| Formula | Space group | Case | observed | Functional | Result |
|---|---|---|---|---|---|
| CdCl2-type nickel dichloride | - | (0001) plane strained biaxially by -1% | - | r²SCAN | net magnetic moment 0.7 μB/atom |
| tetragonal Ga3Ru | P42/mnm | - | a = 6.473, c = 6.706 Å (diffraction) | r²SCAN | density 7.334 g/cm³; mean distance to the nearest neighbour 2.446 Å; lattice constant a 6.463 Å; lattice constant c 6.727 Å; mean distance from the Ga site to its first shell of neighbours 2.509 Å |
| rhombohedral BrNNaTi | R3m | - | - | AM05 | volume 16 Å³/atom |
| NaCoZr2F11 | C2/m | -2% uniaxial strain along [010] | unstrained NaCoZr2F11 (C2/m): volume = 13.98 Å³/atom (293 K, diffraction) | PET-OMat-S (machine-learned potential) | volume 15 Å³/atom |